Poisson's ratio: calculated and measured

### LSO (Lu2SiO5)
| source | value | notes |
|---|---|---|
| DFT-r2SCAN | 0.24 | calculated |
| measured | 0.24 | polycrystal, 295 K, impulse excitation |

### alpha-MoSi2 (I4/mmm)
| source | value | notes |
|---|---|---|
| DFT-r2SCAN | 0.156 | calculated |
| DFT-PBEsol | 0.165 | calculated |
| PBE0 | 0.155 | calculated |
| DFT-HSE06 | 0.157 | calculated |
| DFT-PBE | 0.161 | calculated |
| measured | 0.17 | 298 K, approximate value |

### Cu3SbSe4 (I-42m)
| source | value | notes |
|---|---|---|
| DFT-r2SCAN | 0.34 | calculated |
| DFT (LDA) | 0.362 | calculated |
| DFT-HSE06 | 0.306 | calculated |
| PBE0 | 0.31 | calculated |
| DFT-PBEsol | 0.359 | calculated |
| measured | 0.3 | polycrystal, 96.6% dense, 295 K, from measured sound velocities |